With GGA-PBEsol, we obtain for CsCl-type GaRu a N(E) within ~0.2 eV of EF of 0.868 states/eV per atom, a mean carrier speed at the Fermi energy of 4.934 10⁵ m/s, a polarization-averaged intraband plasma energy of 7.541 eV and a direction-averaged ρλ of 5.696 10⁻¹⁶ Ω m². Calculations on wurtzite boron nitride (sheared by +3% between the [1-100] and [0001] axes) with GGA-PBEsol yield a polycrystalline longitudinal sound velocity of 16.08 km/s, a polycrystalline transverse sound velocity of 10.55 km/s and a Debye temperature from elastic constants of 1906 K. Measurements on unstrained BN (w-BN (wurtzite), P63mc) find a Debye temperature of 1460 K. Measurements on unstrained BN (wurtzite, P63mc) find a longitudinal speed of sound of 16000 m/s (orientational average, inelastic X-ray scattering) and a transverse speed of sound of 11450 m/s (orientational average, inelastic X-ray scattering). Calculations on lithium antimonide (space group Fm-3m) (sheared by +3.6% between the [001] and [110] axes) with GGA-PBEsol (remark: without LO-TO splitting) yield a highest Γ-point phonon frequency of 368 1/cm. Calculations on AuScGe (space group P6_3mc) with GGA-PBE (remark: doubtful) yield a N(E) within ~0.2 eV of EF of 0.187 states/eV per atom. Calculations on antifluorite Li2Se (space group Fm-3m) (-0.8% uniaxial strain along [001]) with r²SCAN yield a cell volume per atom of 17.8 Å^3/atom. As measured, unstrained Li2Se (Fm-3m) has a volume of 18.05 Å³/atom (diffraction). With r²SCAN, we obtain for α-scandium a theoretical E_gap of 0.00 eV. Measurements on it find a band gap of 0 eV (a metal, no gap). Calculations on strontium digallide (space group P6/mmm) with r²SCAN yield a N(E) within ~0.2 eV of EF of 0.393 states/eV per atom, a mean carrier speed at the Fermi energy of 5.748 10⁵ m/s, a polarization-averaged intraband plasma energy of 3.879 eV, a ħω_p,ab of 4.344 eV, an unscreened plasma frequency along c of 2.720 eV and a direction-averaged ρλ of 21.14 10⁻¹⁶ Ω m². Calculations on ZnMgK2F6 (space group Fm-3m) with DFT-LDA yield an average electronic part of the relative permittivity of 2.269, a mean long-wavelength refractive index of 1.506 and an optical birefringence (extraordinary minus ordinary) of 0.000. Calculations on zincblende SiGe (space group F-43m) with GGA-PBEsol yield an electron effective mass of 0.27 m₀. Calculations on InGaO2 (space group R-3m) with GGA-PBEsol yield a calculated density of 7.079 g/cm^3, a mean nearest-neighbour distance of 2.067 Å, an a of 2.995 Å, a length of lattice vector c of 19.61 Å and a ⟨d⟩ from the In site to its 2 NNs of 2.255 Å. With GGA-PBEsol, we obtain for 6H-silicon carbide (space group P6_3mc) (+0.8% uniaxial deformation along [0001]) a cell volume per atom of 10.4 Å^3/atom. In experiments on unstrained SiC (6-layer polytype, P63mc), the volume is 10.36 Å³/atom (diffraction). Calculations on bcc sodium with r²SCAN yield an electrical resistivity at 300 K of 3.0 μΩ-cm. Experiment gives Na (Im-3m) a resistivity of 4.2 μΩ cm (DC).